[PBE] Al₃Co₅Ti₃ (P3m1): average volume per atom = 13.1 Å³/atom
[PBE] double perovskite O₆SbSr₂Y: average volume per atom = 14.4 Å³/atom
[r2SCAN+rVV10] BaCrSb (P4/nmm): average volume per atom = 30.1 Å³/atom
[r2SCAN+rVV10] Br₂La₃ (P3̄m1): average volume per atom = 35.1 Å³/atom
[r²SCAN] IrNb₂V₃ (R3̄m): average volume per atom = 15.2 Å³/atom
[optB86b-vdW] LiHCl2 (Pnnm): average volume per atom = 16.3 Å³/atom
[r2SCAN+rVV10] K₃S₂Se (P6̄2m): average volume per atom = 31.2 Å³/atom
[r2SCAN+rVV10] AcGdNa₂Te₄ (Cccm): average volume per atom = 33.8 Å³/atom
[PBE] Fe2CrGe (I4/mmm): average volume per atom = 11.6 Å³/atom
[PBEsol] Ag2S (P21/c): average volume per atom = 18.5 Å³/atom; vs lab value: volume = 17.97 Å³/atom (diffraction)
[r²SCAN] MgTa3H6 (P-3m1): average volume per atom = 8.9 Å³/atom
[PBE] AgBi₃S₂Te₃ (P2₁/m): average volume per atom = 30.5 Å³/atom